Simulation summary

As measured, VNi3 (I4/mmm) has a volume of 11.14 Å³/atom (diffraction). At the r2SCAN+D3 level, D022 VNi3 [I4/mmm] shows a volume of 10.7 Å³ per atom.
Experiment gives BiVO4 (I41/amd) a volume of 14.63 Å³/atom (diffraction). At the r2SCAN+rVV10 level, tetragonal zircon BiVO4 shows a volume of 14.2 Å³ per atom.
Experimentally, SrH2 (Pnma) has a volume of 14.93 Å³/atom (293 K, diffraction). At the B3LYP level, cotunnite-type SrH2 shows a volume of 15.2 Å³ per atom.
In experiments on HfGeO4 (I41/a), the volume is 10.34 Å³/atom (diffraction). At the rVV10 level, HfGeO4 [I4_1/a] shows a volume of 10.8 Å³ per atom.